Calculated properties

With GGA-PBE, we obtain for Ta-site Re (Re_{Ta}) in orthorhombic AgTaS3 (Cmcm) (1 of 6 replaced) a unit-cell edge length a of 3.349 Å, a length of lattice vector b of 14.41 Å, a c-axis lattice parameter of 7.738 Å, an average bond length at the dopant site (8 nearest neighbors) of 2.527 Å and a relative change in mean atomic volume of -1.137 %.
Calculations on monoclinic NbSn2Se6 (C2/m) with PBE+D3(BJ) yield a unit-cell edge length a of 13.53 Å, a length of lattice vector b of 3.694 Å, a c-axis lattice parameter of 8.959 Å, a mass per unit volume of 6.075 g/cc, an average nearest-neighbor distance of 2.646 Å and a lattice parameter β (conventional cell) of 101.0 degrees.
Calculations on tetragonal CrN (I4/mmm) with GGA-PBEsol yield a unit-cell edge length a of 2.883 Å and a c-axis lattice parameter of 4.062 Å.
Calculations on L10 AuCu with GGA-PBE yield a unit-cell edge length a of 2.901 Å, a c-axis lattice parameter of 3.565 Å, a mass per unit volume of 14.42 g/cc, an average nearest-neighbor distance of 2.718 Å and a separation of the closest pair of atoms of 2.718 Å. When AuCu (P4/mmm) is measured, a = 2.8, c = 3.67 Å (diffraction). When AuCu (tetra-auricupride, P4/mmm) is measured, the density is 15.03 g/cm³.
With GGA-PBE, we obtain for tetragonal Cs5Sr2BiSb2 (I4mm) a unit-cell edge length a of 6.012 Å, a c-axis lattice parameter of 28.09 Å, a mass per unit volume of 4.228 g/cc, an average nearest-neighbor distance of 3.777 Å and a separation of the closest pair of atoms of 3.417 Å.
Calculations on As substituting for Se (site 2 of 4) in TaMo3S4Se4 (P3m1) (25% As) with rev-vdW-DF2 yield a unit-cell edge length a of 3.245 Å, a c-axis lattice parameter of 25.33 Å, an average bond length at the dopant site (3 nearest neighbors) of 2.608 Å and a relative change in mean atomic volume of -1.282 %.
Calculations on cubic Cs4NCl (P-43m) with GGA-PBEsol yield a unit-cell edge length a of 7.175 Å.
Calculations on hexagonal Ge3Si3N8 (P-6) with r²SCAN yield a unit-cell edge length a of 7.823 Å and a c-axis lattice parameter of 2.991 Å.
Calculations on CaCO (I4mm) with GGA-PBEsol yield a unit-cell edge length a of 3.616 Å, a c-axis lattice parameter of 6.054 Å, a mass per unit volume of 2.857 g/cc, an average nearest-neighbor distance of 1.648 Å and a separation of the closest pair of atoms of 1.284 Å.
Calculations on trigonal TiCrSe2 (P-3m1) with GGA-PBEsol yield a unit-cell edge length a of 3.565 Å, a c-axis lattice parameter of 6.106 Å, a mass per unit volume of 6.369 g/cc, an average nearest-neighbor distance of 2.550 Å and a separation of the closest pair of atoms of 2.537 Å.
With GGA-PBE, we obtain for Cd-site Tl (Tl_{Cd}) in tetragonal Lu2CdS4 (I41/amd) (1 of 4 replaced) a unit-cell edge length a of 7.912 Å, a c-axis lattice parameter of 11.15 Å, an average bond length at the dopant site (4 nearest neighbors) of 2.709 Å and a relative change in mean atomic volume of 1.713 %.
Calculations on hexagonal TaPbS2 (P63/mmc) with r²SCAN yield a unit-cell edge length a of 3.362 Å and a c-axis lattice parameter of 17.87 Å. In the lab, it shows a = 3.3 Å (hexagonal).
Calculations on rhombohedral In2AsSb (R3m) with GGA-PBE yield a unit-cell edge length a of 4.534 Å and a c-axis lattice parameter of 44.41 Å.
Calculations on Te-site Bi (Bi_{Te}) (site 4 of 5) in trigonal HfPt2SeTe5 (P3m1) (1 of 20 replaced) with PBE+D3(BJ) yield a unit-cell edge length a of 3.972 Å, a c-axis lattice parameter of 16.77 Å, an average bond length at the dopant site (3 nearest neighbors) of 2.781 Å and a relative change in mean atomic volume of 0.410 %.
Calculations on Ba-site La (La_{Ba}) in cubic Ba2GaTaO6 (Fm-3m) (1 of 8 replaced) with r²SCAN yield a unit-cell edge length a of 8.053 Å, an average bond length at the dopant site (12 nearest neighbors) of 2.772 Å and a relative change in mean atomic volume of -0.655 %.
Calculations on Ge2STe (Pm) (under +0.8% of biaxial strain in the (001) plane (on the ordered crystal's own axes)) with GGA-PBE yield a unit-cell edge length a of 4.384 Å, a length of lattice vector b of 4.039 Å and a c-axis lattice parameter of 5.998 Å.
With GGA-PBEsol, we obtain for monoclinic AuPd3In (Cm) a unit-cell edge length a of 5.096 Å, a length of lattice vector b of 2.931 Å, a c-axis lattice parameter of 10.99 Å, a mass per unit volume of 12.93 g/cc, an average nearest-neighbor distance of 2.734 Å and a mean Pd–neighbor distance (12 nearest neighbors) of 2.846 Å.
With r²SCAN, we obtain for orthorhombic Ti3NbN4 (Cmmm) a unit-cell edge length a of 6.074 Å, a length of lattice vector b of 8.573 Å and a c-axis lattice parameter of 3.025 Å.
Calculations on Au2InGa2 (P63/mmc) with r²SCAN yield a unit-cell edge length a of 4.216 Å and a c-axis lattice parameter of 13.09 Å. Experiment gives it a = 4.205, c = 12.967 Å (powder X-ray diffraction).
With GGA-PBE, we obtain for orthorhombic WRuO4 (Cmmm) a unit-cell edge length a of 6.799 Å, a length of lattice vector b of 6.892 Å, a c-axis lattice parameter of 2.830 Å, a mass per unit volume of 8.739 g/cc, an average nearest-neighbor distance of 1.972 Å and a separation of the closest pair of atoms of 1.932 Å.
With PBE+D3(BJ), we obtain for trigonal Se (P3121) a unit-cell edge length a of 4.063 Å and a c-axis lattice parameter of 5.129 Å. Measurements on it find a = 4.366, c = 4.954 Å (powder, X-ray diffraction reference card).
With GGA-PBE, we obtain for wurtzite ZnO (P63mc) a unit-cell edge length a of 3.280 Å, a c-axis lattice parameter of 5.294 Å, a mass per unit volume of 5.481 g/cc, an average nearest-neighbor distance of 1.999 Å and a separation of the closest pair of atoms of 1.999 Å. Measurements on it find a = 3.24, c = 5.19 Å (wurtzite, varistor ceramic main phase, small amount of Co dissolved) and a density of 5.68 g/cm³ (hexagonal (6mm), single crystal).
Calculations on O-site F (F_{O}) (3-fold site) in orthorhombic ZrGeO4 (F222) ((110) biaxial strain ε∥ = +1.5% (ordered-cell indexing), 1 of 20 sublattice sites) with DFT-LDA yield a unit-cell edge length a of 5.415 Å, a length of lattice vector b of 5.437 Å, a c-axis lattice parameter of 10.35 Å, an average bond length at the dopant site (3 nearest neighbors) of 2.270 Å and a relative change in mean atomic volume of 3.236 %.
With GGA-PBE, we obtain for cubic ZnTe (F-43m) a unit-cell edge length a of 6.180 Å. Experimentally, it has a = 6.101 Å (powder, X-ray diffraction).
Calculations on Mg-site Bi (Bi_{Mg}) in cubic MgO (Fm-3m) (with 6.25% bismuth) with GGA-PBEsol yield a unit-cell edge length a of 4.320 Å, an average bond length at the dopant site (6 nearest neighbors) of 2.340 Å and a relative change in mean atomic volume of 8.091 %.
With GGA-PBEsol, we obtain for orthorhombic Ga2Al2PAs3 (Amm2) a unit-cell edge length a of 3.973 Å, a length of lattice vector b of 7.949 Å, a c-axis lattice parameter of 11.22 Å, a mass per unit volume of 4.209 g/cc, an average nearest-neighbor distance of 2.412 Å and a mean Ga–neighbor distance (4 nearest neighbors) of 2.433 Å.
With GGA-PBE, we obtain for monoclinic In3Ga2AlN6 (Cm) a unit-cell edge length a of 12.42 Å, a length of lattice vector b of 3.366 Å and a c-axis lattice parameter of 8.069 Å.
Calculations on Pb substituting for Hf (site 1 of 2) in Hf3ZrN4 (Imm2) (8.33% Pb) with DFT-LDA yield a unit-cell edge length a of 3.137 Å, a length of lattice vector b of 10.85 Å, a c-axis lattice parameter of 5.429 Å, an average bond length at the dopant site (6 nearest neighbors) of 2.437 Å and a relative change in mean atomic volume of 2.679 %.
Calculations on orthorhombic IrMoO5 (Amm2) (at a (001) biaxial strain of +1.2%, indices referred to the ordered structure's axes) with GGA-PBEsol yield a unit-cell edge length a of 3.792 Å, a length of lattice vector b of 3.950 Å and a c-axis lattice parameter of 12.29 Å.
With GGA-PBE, we obtain for CoCu (C2/m) a unit-cell edge length a of 9.077 Å, a length of lattice vector b of 2.520 Å, a c-axis lattice parameter of 4.422 Å, a mass per unit volume of 8.873 g/cc, an average nearest-neighbor distance of 2.443 Å and a lattice parameter β (conventional cell) of 115.0 degrees.
With GGA-PBEsol, we obtain for S-site Cl (Cl_{S}) in rhombohedral CdHgSTe (R3m) (1 of 7 replaced) a unit-cell edge length a of 4.452 Å, a c-axis lattice parameter of 21.31 Å, an average bond length at the dopant site (4 nearest neighbors) of 3.028 Å and a relative change in mean atomic volume of 2.718 %.
With GGA-PBE, we obtain for MgCd (Pmma) (remark: doubtful: the k-mesh, or the interpolation on it, may be too coarse) a unit-cell edge length a of 5.011 Å, a length of lattice vector b of 3.286 Å and a c-axis lattice parameter of 5.238 Å. Measurements on MgCd (Pmma) find a = 5 Å (oP4, on the paper's own axes).